C10H7N3 (P-1): theory against experiment

### Volume
| source | value | notes |
|---|---|---|
| rVV10 | 10.05 Å³/atom | calculated |
| r2SCAN+rVV10 | 9.73 Å³/atom | calculated |
| PET-MAD-S 1.6+D3(BJ) (machine-learned potential) | 10.3 Å³/atom | calculated |
| HSE06+D3 | 10.3 Å³/atom | calculated |
| r2SCAN+D3(BJ) | 10.05 Å³/atom | calculated |
| measured | 10.56 Å³/atom | 293 K, diffraction |
| measured | 10.36 Å³/atom | 114 K, diffraction |